{"compound": "Y3As2Bi", "space_group": "P-3m1, No. 164", "system": "(0001)-plane biaxial strain: +0.8%", "method": "r²SCAN+D3(BJ)-ATM", "DOS within ~0.2 eV of E_F [states/eV per atom]": 0.150, "strain energy [meV atom⁻¹]": 1.348, "half-trace of the in-plane stress tensor (compression negative) [GPa]": 1.022}
{"compound": "Ta2VGeSi5", "space_group": "C2, No. 5", "method": "HSE06", "DOS within ~0.2 eV of E_F [states/eV per atom]": 0.312}
{"compound": "Sc-Ti-Al compound ScTiAl4", "space_group": "F-43m, No. 216", "method": "HSE06", "DOS within ~0.2 eV of E_F [states/eV per atom]": 0.360, "shear modulus (VRH average) [GPa]": 90.51, "Hill Young's modulus E_H [GPa]": 211.7, "elastic modulus C11 [GPa]": 237.3, "elastic modulus C12 [GPa]": 41.44, "elastic modulus C44 [GPa]": 85.88}
{"compound": "lutetium iridium silicide (LuIrSi3)", "space_group": "I4mm, No. 107", "method": "OFR2", "DOS within ~0.2 eV of E_F [states/eV per atom]": 0.254}
{"compound": "barium nickel tin germanide (BaNiSn2Ge)", "space_group": "I4mm, No. 107", "method": "HISS", "DOS within ~0.2 eV of E_F [states/eV per atom]": 0.283}
{"compound": "Mg-Pt-Zn compound Mg3Pt4Zn", "space_group": "I4/mmm, No. 139", "method": "HSE12s", "DOS within ~0.2 eV of E_F [states/eV per atom]": 0.181}
{"compound": "Zr6C2B", "space_group": "P-31m, No. 162", "method": "r²SCAN+SOC", "DOS within ~0.2 eV of E_F [states/eV per atom]": 0.649}
{"compound": "Hf-Au-Ni-Cu compound HfAuNiCu", "space_group": "Pmmm, No. 47", "method": "LDA (VWN)", "DOS within ~0.2 eV of E_F [states/eV per atom]": 1.043, "average electron speed at the Fermi level [10⁵ m/s]": 2.726}
{"compound": "HfWSi2C4", "space_group": "P3m1", "method": "r²SCAN+SOC", "DOS within ~0.2 eV of E_F [states/eV per atom]": 0.293}
{"compound": "scandium hafnium carbide (ScHfC2)", "space_group": "P6_3/mmc, No. 194", "method": "r²SCAN", "DOS within ~0.2 eV of E_F [states/eV per atom]": 0.459}
{"compound": "Pd2NiRu5", "space_group": "I4/mmm", "method": "WC", "DOS within ~0.2 eV of E_F [states/eV per atom]": 1.411}
{"compound": "barium palladium oxide (BaPdO3)", "space_group": "Pm-3m, No. 221", "method": "GGA-PBEsol", "DOS within ~0.2 eV of E_F [states/eV per atom]": 1.099, "ΔE (vs. P63mc phase) [meV atom⁻¹]": 152.8}
{"compound": "Nb-Rh compound NbRh3", "space_group": "Pm-3m, No. 221", "system": "(110)-plane biaxial strain: -3%", "method": "HSE06", "DOS within ~0.2 eV of E_F [states/eV per atom]": 0.357, "average electron speed at the Fermi level [10⁵ m/s]": 7.056, "strain energy [meV atom⁻¹]": 51.56, "half-trace of the in-plane stress tensor (compression negative) [GPa]": -19.78}
{"compound": "Ti2W2C3", "space_group": "I4/mmm", "method": "GGA-PBEsol", "DOS within ~0.2 eV of E_F [states/eV per atom]": 0.496, "shear modulus (VRH average) [GPa]": 163.3, "Hill Young's modulus E_H [GPa]": 409.9, "elastic modulus C11 [GPa]": 630.9, "elastic modulus C12 [GPa]": 149.2, "elastic modulus C13 [GPa]": 121.4}
{"compound": "Nb4Ni", "space_group": "Fmmm", "system": "at 12 GPa", "method": "optB86b-vdW", "DOS within ~0.2 eV of E_F [states/eV per atom]": 0.916}
{"compound": "HfTiCoNi", "space_group": "Amm2", "method": "LDA", "DOS within ~0.2 eV of E_F [states/eV per atom]": 0.857, "average electron speed at the Fermi level [10⁵ m/s]": 2.567}
{"compound": "Ir-Zn-Ga compound Ir2ZnGa", "space_group": "Fm-3m, No. 225", "method": "WC", "DOS within ~0.2 eV of E_F [states/eV per atom]": 0.240, "average electron speed at the Fermi level [10⁵ m/s]": 9.704}
{"compound": "Ta2VSi2C5", "space_group": "P3m1, No. 156", "method": "GGA-PBEsol", "DOS within ~0.2 eV of E_F [states/eV per atom]": 0.425}
{"compound": "La2GaTe", "space_group": "P4/mmm", "method": "HISS", "DOS within ~0.2 eV of E_F [states/eV per atom]": 0.716, "average electron speed at the Fermi level [10⁵ m/s]": 3.670, "elastic modulus C11 [GPa]": 68.44, "elastic modulus C12 [GPa]": 80.15, "elastic modulus C13 [GPa]": 14.25, "elastic modulus C33 [GPa]": 135.8}
{"compound": "AsCu3", "space_group": "Pm-3m, No. 221", "system": "P = 3 GPa", "method": "SCAN", "DOS within ~0.2 eV of E_F [states/eV per atom]": 0.264}
{"compound": "lithium copper hydride (LiCuH)", "space_group": "P4/mmm, No. 123", "system": "cell parameters taken from LiPdH", "method": "r²SCAN+SOC", "DOS within ~0.2 eV of E_F [states/eV per atom]": 0.229, "average electron speed at the Fermi level [10⁵ m/s]": 8.700}
{"compound": "yttrium titanium oxide (YTiO)", "space_group": "P4/nmm, No. 129", "method": "r²SCAN", "DOS within ~0.2 eV of E_F [states/eV per atom]": 0.878}
{"compound": "TiIrGeSi", "space_group": "P4mm, No. 99", "system": "cell parameters taken from RuIrGeSi", "method": "r²SCAN+SOC", "DOS within ~0.2 eV of E_F [states/eV per atom]": 0.449, "average electron speed at the Fermi level [10⁵ m/s]": 4.199}
{"compound": "HfO", "space_group": "P-62m", "method": "MS2", "DOS within ~0.2 eV of E_F [states/eV per atom]": 0.025}
{"compound": "Zr2Si3", "space_group": "Fdd2", "method": "vdW-DF-cx", "DOS within ~0.2 eV of E_F [states/eV per atom]": 0.529}
{"compound": "tungsten aluminum sulfide (WAlS4)", "space_group": "Cmmm, No. 65", "system": "[100]–[001] shear strain: +5.4%", "method": "optB88-vdW", "DOS within ~0.2 eV of E_F [states/eV per atom]": 0.608, "strain energy [meV atom⁻¹]": 10.80, "shearing stress [GPa]": 3.294}
{"compound": "nickel copper antimonide (NiCuSb2)", "space_group": "P-3m1, No. 164", "system": "(11-20)-plane biaxial strain: +1%", "method": "GGA-PBEsol", "DOS within ~0.2 eV of E_F [states/eV per atom]": 0.388, "average electron speed at the Fermi level [10⁵ m/s]": 7.270, "strain energy [meV atom⁻¹]": 1.881, "half-trace of the in-plane stress tensor (compression negative) [GPa]": 1.580}
{"compound": "dinickel boride", "space_group": "I4/mcm, No. 140", "system": "(001)-plane biaxial strain: -1%", "method": "LAK", "DOS within ~0.2 eV of E_F [states/eV per atom]": 0.558}
{"compound": "L10 NiFe", "system": "(110)-plane biaxial strain: +1.5%", "method": "LAK", "DOS within ~0.2 eV of E_F [states/eV per atom]": 0.668, "spin polarization near the Fermi level [%]": -63.72, "highest spin moment of any atom [Bohr magnetons]": 3.085, "strain energy [meV atom⁻¹]": 2.442, "half-trace of the in-plane stress tensor (compression negative) [GPa]": 2.187, "expt.": "unstrained NiFe (alloy, Fm-3m): ordered moment = 2.6 μB (for Fe, neutron diffuse scattering)"}
{"compound": "calcium gold copper phosphide (Ca2AuCuP2)", "space_group": "P-6m2, No. 187", "system": "under biaxial strain of +1% in the (10-10) plane, other dimensions fixed", "method": "LDA", "DOS within ~0.2 eV of E_F [states/eV per atom]": 0.213}
{"compound": "Lu-Ir compound LuIr", "space_group": "P6_3/mmc, No. 194", "system": "under uniaxial strain of +2.4% in the [0001] direction, other dimensions fixed", "method": "N12", "DOS within ~0.2 eV of E_F [states/eV per atom]": 1.004, "average electron speed at the Fermi level [10⁵ m/s]": 3.202, "strain energy [meV atom⁻¹]": 6.631, "uniaxial stress (+ tensile, − compressive) [GPa]": 4.211}
{"compound": "MgInZn2", "space_group": "Cmmm", "method": "r²SCAN", "DOS within ~0.2 eV of E_F [states/eV per atom]": 0.309, "average electron speed at the Fermi level [10⁵ m/s]": 12.77, "intraband plasma frequency ω_p (isotropic average) [eV]": 9.211, "ρ_0λ averaged over transport directions [10⁻¹⁶ Ω m²]": 8.382}